crystal, symmetry, case, theory, remark, result, measured
NiC2N2SeS, Cm, spins up-up-down, r2SCAN+rVV10, -, largest spin moment on one atom 1.428 μB, -
SnHgCu₂S₄, Aem2, -, r2SCAN, -, volume 21.6 Å³ per atom, -
RuNaO₃, P2₁/m, -, r2SCAN, -, density of states within about 0.2 eV of the Fermi level 0.293 states/eV per atom; largest spin moment on one atom 0.625 μB, -
TlCuTe₂, I4̄2d, -, PET-MAD-S 1.6 (machine-learned potential), without LO-TO splitting, highest zone-center phonon 177 cm⁻¹, -
manganese aluminum boride MAB phase, -, uniaxially strained by +2% along [001], PBEsol, -, "density of states within about 0.2 eV of the Fermi level 0.559 states/eV per atom; spin polarisation near the Fermi level 45.45 %; largest spin moment on one atom 0.436 μB; energy relative to the unstrained cell 4.388 meV/atom; uniaxial stress, positive in tension 7.207 GPa", "unstrained Mn2AlB2 (Cmmm): ordered moment = 0.71 μB (for Mn, 1.6 K, neutron powder diffraction)"
Co₅Cr₂Mn, Cmmm, -, PBEsol+SOC, -, density of states within about 0.2 eV of the Fermi level 1.160 states/eV per atom, -
Ta4SnC2As, P-6m2, "+2.4% biaxial strain in the (0001) plane, other dimensions held", r2SCAN, -, "density of states within about 0.2 eV of the Fermi level 0.349 states/eV per atom; energy relative to the unstrained cell 21.69 meV/atom; mean in-plane stress, positive in tension 9.311 GPa", -
RbAsF₄, C2, -, SevenNet-l3i5 (machine-learned potential), -, shear modulus (Hill average) 5.96 GPa; Young's modulus (Hill average) 15.46 GPa; Poisson's ratio (Hill average) 0.296; longitudinal speed of sound in a polycrystal 2.529 km/s; transverse speed of sound in a polycrystal 1.361 km/s; elastic Debye temperature 165.8 K, -